First-principles data

CaTiO$_{3}$ (calcium titanium oxide) [P4mm], lattice parameters set to PbTiO$_{3}$ values
functional: PBEsol
remark: doubtful: it relaxed to a cell whose proportions differ from the given one's by over 8%
calculated E$_{g}$ (direct): 2.866 eV
experiment: unstrained CaTiO3 (orthorhombic perovskite, Pnma): smallest direct gap 3.5 eV (Gamma-Gamma, approximate)

CdTe (cadmium telluride) [P6$_{4}$22]
functional: GW (G₀W₀@PBE)
remark: doubtful: the step to a band edge, which was taken from another method's bands, may not hold here
calculated E$_{g}$ (direct): 0.760 eV
experiment: CdTe (F-43m): band gap 1.56 eV (bulk)

Ba$_{2}$HfZrO$_{6}$ (barium hafnium zirconium oxide) [Fm-3m], [110] axis strained uniaxially by +3%
functional: HSE06@PBE
calculated E$_{g}$ (direct): 4.929 eV

O4 Si1 Sn1 [F-43m]
functional: HSE06
calculated E$_{g}$ (direct): 4.854 eV

FeSi-type RuGe
functional: GW (G₀W₀@PBE)
remark: doubtful: the step to a band edge, which was taken from another method's bands, may not hold here
calculated E$_{g}$ (direct): 0.358 eV
experiment: band gap 0.15 eV (B20 cubic, ceramic, electrical resistivity)

Ge1 O6 Sn1 Zn2 [R3]
functional: HSE06@PBE
calculated E$_{g}$ (direct): 4.005 eV

GeSb2SeTe3, sheet, +1.5% biaxial strain in its plane
functional: PBE
remark: doubtful: the gap is so narrow that the bands may be crossed or inverted
calculated E$_{g}$ (direct): 0.423 eV

InAlN2 [C2]
functional: HSE06@PBE
calculated E$_{g}$ (direct): 2.054 eV
experiment: Al0.5In0.5N (alloy, wurtzite, P63mc): optical gap 2.56 eV (film, sputtered on sapphire, degenerate n-type 10^20-10^21 cm-3, Burstein-Moss shifted)

YSc$_{2}$N$_{3}$ (yttrium scandium nitride) [C2/m], under biaxial strain of +1% in the (100) plane
functional: GLLB-SC
calculated E$_{g}$ (direct): 1.748 eV

S1 Sb2 Se1 Te1 [R3m], under biaxial strain of +1.5% in the (0001) plane
functional: B3LYP
remark: doubtful: the step to a band edge, which was taken from another method's bands, may not hold here
calculated E$_{g}$ (direct): 0.940 eV

wurtzite CdS [P6$_{3}$mc]
functional: GW (G₀W₀@PBE)
calculated E$_{g}$ (direct): 2.247 eV
experiment: band gap 2.4 eV (greenockite)

elpasolite Rb$_{2}$NaInF$_{6}$
functional: LDA (VWN)
calculated E$_{g}$ (direct): 5.302 eV

Al3 As1 P1 Sb1 [Cm]
functional: PBEsol
calculated E$_{g}$ (direct): 0.568 eV

HfTiO$_{4}$ (hafnium titanium oxide) [P2$_{1}$], [001] axis strained uniaxially by +3%
functional: GLLB-SC
calculated E$_{g}$ (direct): 4.685 eV

1T-PtS$_{2}$, under biaxial strain of -3.6% in the (0001) plane
functional: GW (G₀W₀@LDA)
calculated E$_{g}$ (direct): 1.447 eV

15R-ZnS, [11-20] axis strained uniaxially by -3.6%
functional: PBE
calculated E$_{g}$ (direct): 2.124 eV
experiment: unstrained ZnS (β, F-43m): band gap 3.66 eV

CdZnS$_{2}$ (cadmium zinc sulfide) [Cm]
functional: PBE0@PBE
calculated E$_{g}$ (direct): 3.305 eV

Li5AgO2S [P4/mmm], -0.75% uniaxial strain along [100]
functional: PBE0@PBE
calculated E$_{g}$ (direct): 4.289 eV

B1 Ba1 F2 In1 O3 [P-62c]
functional: PBEsol0
calculated E$_{g}$ (direct): 6.677 eV

Ta$_{2}$ScLaO$_{8}$ [Cm], +1.5% uniaxial strain along [001]
functional: PBE
calculated E$_{g}$ (direct): 3.849 eV

Br1 F3 [Cmc2$_{1}$], under biaxial strain of +0.5% in the (001) plane
functional: HSE06@PBE
calculated E$_{g}$ (direct): 4.030 eV

Ca$_{3}$In$_{2}$N$_{4}$ (calcium indium nitride) [C2/c]
functional: HSE06@PBE
calculated E$_{g}$ (direct): 1.780 eV

H3 O3 Sc1 [P6$_{3}$], lattice parameters set to YH$_{3}$O$_{3}$ values
functional: PBEsol
calculated E$_{g}$ (direct): 4.335 eV

Bi2Te2Se [R-3m], -1% biaxial strain in the (0001) plane
functional: PBE0@PBE
calculated E$_{g}$ (direct): 0.832 eV
experiment: unstrained Bi2Te2Se (kawazulite, rhombohedral tetradymite-type, R-3m): band gap 0.28 eV (295 K, infrared transmission)

BaTiO$_{3}$ (barium titanium oxide) [P4mm], lattice parameters set to PbTiO$_{3}$ values
functional: PBE
calculated E$_{g}$ (direct): 2.760 eV
experiment: unstrained BaTiO3 (tetragonal, P4mm): smallest direct gap 3.05 eV (single crystal, 298 K, from k^2 extrapolation, optical absorption edge)

Cd1 S1 Se1 Zn1 [P3m1], under biaxial strain of -1.5% in the (0001) plane
functional: PBE0
calculated E$_{g}$ (direct): 2.443 eV
experiment: Cd0.5Zn0.5S0.5Se0.5 (wurtzite, P63mc): band gap 2.43 eV (film, 300 K, optical transmission)

I1 Sb1 Te1 [P2$_{1}$/c]
functional: PBE0@PBE
calculated E$_{g}$ (direct): 1.886 eV

Ba6GeN2Te [P-6m2], -0.5% biaxial strain in the (0001) plane
functional: HSE06@PBE
remark: doubtful: the step to a band edge, which was taken from another method's bands, may not hold here
calculated E$_{g}$ (direct): 0.669 eV

ZnSnO$_{2}$ (zinc tin oxide) [P4mm]
functional: HSE06@PBE
calculated E$_{g}$ (direct): 2.490 eV

Mo2 S3 Se1, 2D sheet, biaxially strained in plane by +1%
functional: PBEsol+SOC
calculated E$_{g}$ (direct): 1.422 eV

PtZnO$_{2}$ (platinum zinc oxide) [P4/nmm], under biaxial strain of -2.25% in the (001) plane
functional: HSE06@PBE
calculated E$_{g}$ (direct): 2.282 eV

In$_{2}$O$_{3}$ (indium oxide) [P3$_{1}$21], under biaxial strain of +1% in the (11-20) plane
functional: PBE0@PBE
calculated E$_{g}$ (direct): 2.063 eV
experiment: unstrained In2O3 (Ia-3): optical gap 3.7 eV (roughly, the onset of strong absorption, above a weak onset, at an unstated temperature)